orthorhombic CoNiB(010) [Ima2, #46], 4.9 Å film
functional: GGA-PBEsol
magnetic moment per atom: 0.2 Bohr magnetons per atom

2H delafossite copper indium oxide(11-20), 6.6 Å film
functional: GGA-PBEsol
surface energy per unit area: 0.9 J m⁻²

cubic indium mononitride [F-43m, #216]
functional: GGA-PBEsol
volume: 16 Å^3/atom
experiment: InN (P63mc): volume = 15.39 Å³/atom (diffraction)

monoclinic Sc2InN3 [C2/m, #12], neutral In vacancy, 36-atom cell
functional: GGA-PBEsol
remark: doubtful
total magnetization of the cell: 0.324 μ_B
highest spin moment of any atom: 0.044 μ_B

alpha-zinc(II) chloride
functional: HSE06@PBE
calculated smallest direct gap: 5.643 eV

rhombohedral ordered Cd0.5Zn0.5Se0.5Te0.5(11-20) [R3m, #160], 6.4 Å film
functional: PBE+D3
calculated E_gap: 1.6 eV

Cd2SeTe [P3m1]
functional: HSE
calculated smallest direct gap: 0.991 eV

LiAgNb2Te6 [C2/m]
functional: GGA-PBEsol
mean bond length at the Nb site for 8-fold coordination: 2.892 Å

cubic CoRu3 [Pm-3m, #221]
functional: WC
density of states within about 0.4 eV of the Fermi energy: 1.175 states/eV per atom

tetragonal ordered Hf0.25Zr0.25Ti0.5N [I-4m2, #119], vanadium substituting for Ti (site 2 of 2), 1 in 8
functional: GGA-PBE
remark: doubtful
total magnetization of the cell: 1.476 μ_B
highest spin moment of any atom: 1.272 μ_B

monoclinic SbGaSe2S [Pm, #6]
functional: GGA-PBE
remark: doubtful: it includes the strain energy of another functional's geometry
formation enthalpy: -0.4 eV atom⁻¹

trigonal In2BAs3(11-20) [P3m1, #156], 8.1 Å film
functional: GGA-PBE
IP: 4.7 eV

monoclinic InGaS3 [Cm, #8]
functional: GGA-PBE
electron effective mass m*: 0.16 m₀

ordered W0.5Mo0.5Te2, two-dimensional (2D) nanosheet
functional: GGA-PBEsol
calculated E_gap: 1.2 eV

Sc2AlGaO6 [R3]
functional: LDA
remark: doubtful: it includes the strain energy of another functional's geometry
mixing energy relative to ScAlO3 and ScGaO3 in the R3c structure: 4.853 meV/atom

monoclinic ordered Hf0.5Ti0.5O2(001) [P2/c, #13], 5.0 Å film
functional: GGA-PBEsol
electron affinity χ: 3.2 eV